Computed values

Within PBEsol, ordered Cd0.75Hg0.25S0.75Se0.25 [Amm2, No. 38] (remark: without LO-TO splitting) is found to have a highest Γ-point phonon frequency of 284 cm⁻¹.
Within HSEsol, Co3Rh2PtNi2 [Cm] is found to have a net magnetic moment μ of 1.3 μ_B/atom.
Within r²SCAN, V3W5 [Im-3m, No. 229] (-1.2% axial strain in the [111] direction) (remark: doubtful) is found to have a strain energy of 1.947 meV per atom.
Ti3IrNi3Si5 [R3m, No. 160] was studied in MACE-MPA-0 (machine-learned potential) (remark: without LO-TO splitting), where its highest Γ-point phonon frequency equals 301 cm⁻¹.
C5H3Cl2HgI2As [C2/c] was studied in LDA, where its E_form equals -0.1 eV per atom.
SnReS4 [C2/m, No. 12] (at 4 GPa) was studied in r2SCAN+rVV10, where its net magnetic moment μ equals 0.1 μ_B/atom.
Within LDA, LiBa2RuO6 [Fm-3m, No. 225] is found to have an average DOS within approximately ±0.2 eV of the Fermi level of 0.505 states/eV per atom.
ordered Mg2SnS1.5Te1.5 [P3m1, No. 156] was studied in B1WC, where its calculated min. direct gap equals 1.322 eV.
copper(I) dicyanamide (CuC2N3) [Cmcm, No. 63] (+2% axial strain in the [001] direction) was studied in rev-vdW-DF2, where its calculated min. direct gap equals 2.210 eV.
OsSbP [Pmn2_1, No. 31] was studied in r²SCAN, where its transverse elastic wave velocity in the polycrystal equals 3.418 km/s and its Debye temperature from elastic constants equals 428.7 K.
CaCePd2As2 [Pmma, No. 51] was studied in OFR2 (remark: doubtful: it includes the strain energy of another functional's geometry), where its E_form equals -1.1 eV per atom.
Within PBEsol, GeSi6C [Amm2, No. 38] (-1.5% axial strain in the [001] direction) is found to have an average DOS within approximately ±0.2 eV of the Fermi level of 0.135 states/eV per atom, a strain energy of 1.255 meV per atom and an applied uniaxial stress (σ > 0 for tension) of -1.401 GPa.
dihafnium sulfide (Hf2S) [P6_3/mmc, No. 194] (-1.6% axial strain in the [1-100] direction) was studied in SCAN+rVV10 (remark: doubtful), where its average DOS within approximately ±0.2 eV of the Fermi level equals 0.451 states/eV per atom.
Within PBEsol, FeNi [Pm-3m, No. 221] is found to have an E_form of 0.1 eV per atom.
SnPt2S3Se3 [P3m1, No. 156] (biaxial ε_∥ = -2.4%, (0001) plane) was studied in rVV10, where its strain energy equals 12.96 meV per atom and its mean in-plane stress (negative in compression) equals -3.994 GPa.
Pt5Cu [Cmmm, No. 65] (lattice fixed to that of Pt5Au) was studied in PBEsol, where its 589 nm reflectivity equals 71.34 %, its refractive index n (λ = 589 nm) equals 1.962, its extinction coefficient κ (λ = 589 nm) equals 4.314, its refractive index n (λ = 193 nm) equals 1.616 and its extinction coefficient κ (λ = 193 nm) equals 1.520.
ScNbN2 [P-3m1, No. 164] was studied in LDA (remark: doubtful: it includes the strain energy of another functional's geometry), where its E_form equals -1.9 eV per atom.
Within WC, Pd2CuSn4 [R-3m, No. 166] (biaxial ε_∥ = +2%, (11-20) plane) is found to have a volume per atom of 21 A^3/atom.
CaB2F8 [P-3m1, No. 164] (biaxial ε_∥ = -0.8%, (0001) plane) was studied in rev-vdW-DF2, where its calculated min. direct gap equals 7.928 eV.
MgIn2ZrN4 [Pmm2, No. 25] was studied in LDA, where its calculated electronic band gap equals 0.3 eV.
Within rVV10, C8H18N4O6 [P21/c] (remark: doubtful) is found to have a hole effective mass m_h* harmonically averaged over directions of 8.220 m_e.
Ta5W4Mo [P4/mmm] (+1.5% uniaxial strain along [110]) was studied in r²SCAN, where its average DOS within approximately ±0.2 eV of the Fermi level equals 0.683 states/eV per atom, its strain energy equals 2.402 meV per atom and its applied uniaxial stress (σ > 0 for tension) equals 2.932 GPa.
Within revTPSS, Nb3MoRu2 [P4/mmm, No. 123] (-1.5% axial strain in the [001] direction) (remark: doubtful: the k-mesh, or the interpolation on it, may be too coarse) is found to have an average DOS within approximately ±0.2 eV of the Fermi level of 0.766 states/eV per atom.
B2 PdCu [Pm-3m, No. 221] was studied in r²SCAN, where its volume per atom equals 13 A^3/atom. As measured, it has a volume of 13.34 Å³/atom (diffraction).
Within LDA, NiCo2Ge2 [P4/mbm, No. 127] (at 10 GPa) is found to have an average DOS within approximately ±0.2 eV of the Fermi level of 0.654 states/eV per atom.
ScHSSe [Cmc21] (+3% biaxial strain in the (010) plane, other dimensions held) was studied in HSE06+D3(BJ) (remark: doubtful), where its hole effective mass m_h* harmonically averaged over directions equals 0.740 m_e.
Ca2TiSnPN3 [Pm, No. 6] (biaxial ε_∥ = -2.4%, (001) plane) was studied in HSE06, where its unit-cell edge length a equals 6.007 Å, its length of lattice vector b equals 3.210 Å, its unit-cell edge length c equals 6.397 Å, its density equals 4.606 g/cm³, its ⟨d_NN⟩ equals 2.167 Å and its smallest first-neighbour distance of calcium equals 2.380 Å.
Ge2Sb2Se5 [P3m1, No. 156] was studied in LDA, where its average DOS within approximately ±0.4 eV of the Fermi level equals 0.339 states/eV per atom.
ordered Hf0.5Ti2.5C2 [P3m1, No. 156] was studied in r2SCAN+SOC, where its average DOS within approximately ±0.2 eV of the Fermi level equals 0.295 states/eV per atom.
lanthanum manganite (LaMnO3) [C2/m, No. 12] was studied in r²SCAN (remark: not the ground state), where its highest spin moment of any atom equals 3.294 μ_B. Experiment gives LaMnO3 (orthorhombic, Pnma) an ordered moment of 3.7 μB (for Mn, 4.2 K).
Ga4B3N7 [R3, No. 146] was studied in DD-r2SCANH, where its calculated electronic band gap equals 5.3 eV.
Within MACE-MPA-0+D3(BJ) (machine-learned potential), PtN2O2 [R-3m, No. 166] (+2.4% axial strain in the [1-100] direction) (remark: doubtful: it relaxed to a cell whose proportions differ from the given one's by over 8%) is found to have a volume per atom of 15 A^3/atom.